Computed values

Formula, Space group, System, observed, Functional, Result
BaSrTi2O6, Amm2, -, "BaSrTi2O6 (alloy, Pm-3m): band gap = 3.46 eV (film, optical absorption edge)", WC, calculated widest gap near the Fermi level 1.904 eV; calculated gap between filled and empty levels 1.904 eV
SrPbHfTiO6, I-4, "vanadium dopant on a Ti site, 1 in every 4 substituted", -, PBE0, calculated widest gap near the Fermi level 1.905 eV; calculated gap between filled and empty levels 0.000 eV; net spin moment of the cell 1 μB; largest spin moment on one atom 0.827 μB
HfSnS4, P-3m1, "P dopant on a S site (next to 3 Hf), 1 in every 16 substituted", -, PBE0, calculated widest gap near the Fermi level 0.921 eV; calculated gap between filled and empty levels 0.000 eV
Ag2TaNbO6, R-3, "neutral Nb-on-Ta antisite, 40-atom cell", -, LDA, calculated widest gap near the Fermi level 1.234 eV; calculated gap between filled and empty levels 1.234 eV
tetragonal ZrOS, P4/nmm, -, -, GGA-PBEsol, calculated widest gap near the Fermi level 0.594 eV; calculated gap between filled and empty levels 0.594 eV
Mo2Se3Te, P3m1, "neutral Te monovacancy, 24-site supercell", "Mo2Se3Te (alloy, P63/mmc): optical gap = 1.42 eV (1 layer, photoluminescence peak)", HSE, calculated widest gap near the Fermi level 0.805 eV; calculated gap between filled and empty levels 0.805 eV
cotunnite-type SnCl2, Pnma, "Al substituting for Sn, 12.5% Al", "undoped SnCl2 (Pnma): band gap = 3.9 eV (300 K, diffuse reflectance)", HSE06@PBE, calculated widest gap near the Fermi level 1.873 eV; calculated gap between filled and empty levels 0.977 eV; net spin moment of the cell 1 μB; largest spin moment on one atom 0.136 μB
InGa3Se4, P3m1, -, -, HSE, calculated widest gap near the Fermi level 1.375 eV; calculated gap between filled and empty levels 1.375 eV
GeSiO4, Cmmm, "In dopant on a Si site, 1 in every 4 substituted", -, PBE+D3(BJ), calculated widest gap near the Fermi level 2.509 eV; calculated gap between filled and empty levels 0.000 eV
Sc3In2N5, C2/m, "Cd dopant on an In site, x_Cd = 25%", -, r²SCAN, calculated widest gap near the Fermi level 1.998 eV; calculated gap between filled and empty levels 0.000 eV
MoWS4, P-6m2, "neutral S monovacancy (next to 3 Mo), 24-site supercell", "undoped MoWS4 (alloy, P63/mmc): band gap = 1.4 eV (photoluminescence at ambient conditions)", HSE06@PBE, calculated widest gap near the Fermi level 0.726 eV; calculated gap between filled and empty levels 0.726 eV
MoWSSe3, P3m1, "As substituting for Se (site 3 of 3), 1 in 12", -, GFN1-xTB (tight binding), calculated widest gap near the Fermi level 0.863 eV; calculated gap between filled and empty levels 0.000 eV
Mg2TiGeO6, R3, "neutral Ti interstitial, 40-atom cell", -, mBJ, calculated widest gap near the Fermi level 2.564 eV; calculated gap between filled and empty levels 0.000 eV
GeSi7, P-43m, -, -, HSE, calculated widest gap near the Fermi level 0.974 eV; calculated gap between filled and empty levels 0.974 eV
CsAgO, I4/mmm, -, -, HSE06@PBE, calculated widest gap near the Fermi level 2.955 eV; calculated gap between filled and empty levels 2.955 eV
HfSSe, P3m1, -, -, GGA-PBE, calculated widest gap near the Fermi level 0.681 eV; calculated gap between filled and empty levels 0.681 eV